r²SCAN gives NbVMn2 [P4/mmm] a volume of 13 Å³ per atom. PET-MAD-S 1.6 (machine-learned potential) gives Sc5SnBi4 [I4/m] a volume of 27 Å³ per atom. r²SCAN predicts that Ta2SbO7F [Cmmm] has a volume of 12 Å³ per atom. WC gives Ta [Im-3m] a volume of 18 Å³ per atom. When it is measured, the volume is 18.06 Å³/atom (diffraction).